Calculated properties

MgFeF₆ (R3̄, no. 148)
functional: r2SCAN meta-GGA
spin polarisation in the vicinity of the Fermi level: 100 %
maximum spin magnetic moment on a single atom: 3.501 μB

Mn₂Co₅Si (Pbam, no. 55)
functional: vdW-DF2
remark: doubtful: the result may owe much to the strain of another method's geometry
spin polarisation in the vicinity of the Fermi level: 2.11 %
maximum spin magnetic moment on a single atom: 2.668 μB

Ca₆CrSO₇ (F4̄3m, no. 216)
functional: DFT (PBEsol)
spin polarisation in the vicinity of the Fermi level: 100 %
arithmetic mean of the Voigt and Reuss shear moduli: 58.30 GPa
Young's modulus (Voigt–Reuss–Hill average): 146.5 GPa
single-crystal elastic constant C11: 194.0 GPa
single-crystal elastic constant C12: 53.29 GPa
single-crystal elastic constant C44: 51.40 GPa

Zr₄Co₃NiSi₄ (I4̄2m, no. 121)
functional: DFT (PBEsol)
remark: doubtful: the smearing may have much effect on the result
spin polarisation in the vicinity of the Fermi level: -15.37 %
maximum spin magnetic moment on a single atom: 0.465 μB

Mg₂Sc₂Co (I4/mmm, no. 139), under 8 GPa
functional: DFT-LDA
spin polarisation in the vicinity of the Fermi level: 0.66 %
maximum spin magnetic moment on a single atom: 0.241 μB

ordered NbReS₀.₅Te₃.₅ (P3m1, no. 156)
functional: r2SCAN meta-GGA
remark: doubtful
spin polarisation in the vicinity of the Fermi level: 7.88 %

CoNi₃ (P6̄m2, no. 187), biaxial ε∥ = +1%, (0001) plane
functional: HSE06 hybrid DFT
spin polarisation in the vicinity of the Fermi level: -55.09 %
maximum spin magnetic moment on a single atom: 2.152 μB
measured: unstrained CoNi3 (Fm-3m): ordered moment = 1.9 μB (for Co, neutron diffraction)

Fe₃Sn₂Ge (P6/mmm, no. 191), up-up-down spin configuration
functional: r2SCAN meta-GGA
spin polarisation in the vicinity of the Fermi level: 4.30 %
maximum spin magnetic moment on a single atom: 2.456 μB

MnCo₂Ni₉ (P4/mmm, no. 123), under 4 GPa
functional: r2SCAN+rVV10
spin polarisation in the vicinity of the Fermi level: -70.70 %
maximum spin magnetic moment on a single atom: 3.621 μB

MnCo₂Pb (Fm3̄m, no. 225), ε_[001] = -1.5%, uniaxial
functional: DFT (PBEsol)
remark: doubtful
spin polarisation in the vicinity of the Fermi level: 48.81 %

NbCo₆Ti₅ (Cmmm, no. 65), under 2 GPa
functional: r2SCAN meta-GGA
spin polarisation in the vicinity of the Fermi level: 66.81 %
maximum spin magnetic moment on a single atom: 1.435 μB

MnCo₂Al (Fm3̄m, no. 225)
functional: r2SCAN+rVV10
spin polarisation in the vicinity of the Fermi level: 22.51 %
maximum spin magnetic moment on a single atom: 2.932 μB

FeIr3 (P63/mmc), on the lattice of MoIr3
functional: DFT (PBEsol)
spin polarisation in the vicinity of the Fermi level: 50.99 %
maximum spin magnetic moment on a single atom: 2.647 μB

FrCrF₆ (R3̄m, no. 166), FM ordering
functional: r2SCAN meta-GGA
spin polarisation in the vicinity of the Fermi level: 100 %
maximum spin magnetic moment on a single atom: 1.146 μB

Ni₅AuIn₂ (I4/mmm, no. 139)
functional: optB88-vdW
remark: doubtful
spin polarisation in the vicinity of the Fermi level: -16.31 %

V₃Cr₂C₂N₃ (R3m, no. 160)
functional: rSCAN
spin polarisation in the vicinity of the Fermi level: 44.67 %
maximum spin magnetic moment on a single atom: 2.841 μB

Sr₃RuO₆ (R3̄, no. 148)
functional: MS-PBEl
spin polarisation in the vicinity of the Fermi level: 97.52 %
maximum spin magnetic moment on a single atom: 1.448 μB

NbNi₅Pd₃ (Imm2, no. 44), lattice fixed to that of NbPd₃Au₅
functional: DFT (PBEsol)
spin polarisation in the vicinity of the Fermi level: -55.65 %
maximum spin magnetic moment on a single atom: 0.545 μB

MoNi₇ (Fm3̄m, no. 225), biaxial ε∥ = -4.5%, (001) plane
functional: DFT (PBEsol)
spin polarisation in the vicinity of the Fermi level: -19.98 %
maximum spin magnetic moment on a single atom: 0.461 μB
strain energy Es: 47.24 meV atom⁻¹
mean in-plane stress σ∥ (positive = tensile): -16.51 GPa

H₄Pb₂CuO₄Br₂ (P4mm, no. 99), lattice fixed to that of H₄Pb₂CuO₄Cl₂
functional: DFT (PBEsol)
remark: doubtful: two programs disagree under PBEsol
spin polarisation in the vicinity of the Fermi level: -44.51 %

EuTaSe4 (C2/c)
functional: DFT (PBEsol)
spin polarisation in the vicinity of the Fermi level: 80.31 %
maximum spin magnetic moment on a single atom: 6.370 μB

CeYAg₄In₂ (P4/mmm, no. 123)
functional: DFT (PBEsol)
spin polarisation in the vicinity of the Fermi level: 66.37 %

Cs2NaTiCl6 (Fm-3m), at 3 GPa
functional: DFT (PBEsol)
spin polarisation in the vicinity of the Fermi level: 100 %
maximum spin magnetic moment on a single atom: 0.813 μB

cubic SrMn₇O₁₂
functional: DFT (PBEsol)
remark: doubtful: two programs disagree under PBEsol
spin polarisation in the vicinity of the Fermi level: 8.09 %

Cr₄TlGa (P4/nmm, no. 129)
functional: r2SCAN meta-GGA
remark: doubtful
spin polarisation in the vicinity of the Fermi level: -1.58 %
maximum spin magnetic moment on a single atom: 3.246 μB

ScTi₄Ga₅ (P4/mmm, no. 123)
functional: DFT (PBEsol)
spin polarisation in the vicinity of the Fermi level: 6.29 %
maximum spin magnetic moment on a single atom: 0.305 μB

pyrochlore Y₂Ru₂O₇, biaxial ε∥ = -2%, (001) plane
functional: r2SCAN meta-GGA
spin polarisation in the vicinity of the Fermi level: -93.73 %
maximum spin magnetic moment on a single atom: 1.596 μB
mean in-plane stress σ∥ (positive = tensile): -7.415 GPa
measured: unstrained Y2Ru2O7 (Fd-3m): ordered moment = 1.36 μB (for Ru, roughly, by neutron scattering)

Na3Li3Zn2NiO6 (P31m)
functional: DFT (PBEsol)
spin polarisation in the vicinity of the Fermi level: -99.64 %
maximum spin magnetic moment on a single atom: 1.442 μB

CuCr₂S₄ (Fd3̄m, no. 227), initially I41/amd
functional: DFT (PBEsol)
remark: doubtful: differences from other cells or methods may come from unequal k-meshes, smearings or other settings
spin polarisation in the vicinity of the Fermi level: 80.12 %

RbTiBr₃ (P6₃/mmc, no. 194), biaxial ε∥ = -0.8%, (112̄0) plane
functional: OFR2
remark: doubtful
spin polarisation in the vicinity of the Fermi level: 79.31 %

KReF6 (Fm-3m), +2% uniaxial strain along [110]
functional: DFT (PBEsol)
spin polarisation in the vicinity of the Fermi level: 100 %
maximum spin magnetic moment on a single atom: 1.523 μB
strain energy Es: 0.047 meV atom⁻¹
uniaxial stress (tension positive): 0.094 GPa

Mn₅PtCo₆ (Cmmm, no. 65)
functional: mBEEF
spin polarisation in the vicinity of the Fermi level: 14.03 %
maximum spin magnetic moment on a single atom: 3.500 μB